Calculated properties

K2SnSe3 (P-1) (-0.5% biaxial strain in the (001) plane) was studied in RS-DDH, where its theoretical energy gap equals 3.25 eV.
Within LDA, CaLaPdCu (F-43m) (remark: without LO-TO splitting) is found to have a highest-frequency Γ mode without LO–TO splitting of 185 1/cm.
Within HISS, BeAl2Te3Se (P1) is found to have a theoretical energy gap of 2.71 eV.
Within PBEsol, La4Ga4O4Se3S5 (Pm) is found to have a theoretical energy gap of 1.73 eV.
Ir2CoNi (C2/m) (+1.5% uniaxial strain along [100]) was studied in r²SCAN, where its maximum first-shell bond length around iridium equals 2.658 Å and its mean lateral strain ε_lat equals -0.305 %.
Sn3TeSe5 (R3) (+0.75% biaxial strain in the (0001) plane) was studied in HSE06, where its theoretical Eg^dir equals 1.141 eV.
Mg2ZnCdSe4 (Cm) (+1% biaxial strain in the (010) plane) was studied in r²SCAN, where its a-axis lattice constant equals 14.06 Å, its b equals 4.148 Å, its lattice parameter c equals 7.321 Å, its density equals 4.284 g/cm³, its nearest-neighbor distance averaged over all atoms equals 2.534 Å and its minimum first-shell distance around Se equals 2.470 Å.
perovskite KMgF3 (Pm-3m) (+2.25% shear strain between [001] and [110]) was studied in PET-MAD-S 1.6 (machine-learned potential), where its average κL at 300 K equals 7.787 W/mK and its mean κ_lat of the monoisotopic crystal at T = 300 K equals 7.861 W/mK. As measured, unstrained KMgF3 (Pm-3m) has a thermal conductivity of 10 W/(m K) (295 K).
In2PbBr6 (R3) was studied in PET-MAD-S 1.6 (machine-learned potential), where its frequency of the lowest Γ-point optical mode (negative values denote imaginary frequencies) equals 33.98 1/cm.
La2Si (Cmcm) was studied in SevenNet-l3i5 (machine-learned potential) (remark: doubtful: it relaxed to a cell whose proportions differ from the given one's by over 8%), where its frequency of the lowest Γ-point optical mode (negative values denote imaginary frequencies) equals 38.04 1/cm.
Within vdW-DF3-opt1, zirconium ditelluride (R-3m) is found to have a mean atomic volume of 30.7 Å³/atom.
magnesium orthogermanate (Cmc21) was studied in r2SCAN+D3(BJ), where its theoretical Eg^dir equals 4.321 eV. When Mg2GeO4 (spinel, Fd-3m) is measured, the optical gap is 5.1 eV (film, spectroscopic ellipsometry).
Within PBE0+SOC, Cd2GaBiO6 (R3) is found to have a frequency of the lowest Γ-point optical mode (negative values denote imaginary frequencies) of 93.71 1/cm.
CaLaZnNbO6 (P1) was studied in HSE06, where its mean atomic volume equals 12.5 Å³/atom.
Within mBEEF, Hf6Mn3NiIr2 (Immm) (remark: doubtful: it includes the strain energy of another functional's geometry) is found to have a formation energy referenced to the Fm-3m phases of Hf2MnIr and Hf2MnNi of -0.767 meV/atom.
Within PBEsol, HgSb2Te2Cl2 (C2/m) is found to have a formation enthalpy of -0.36 eV/atom.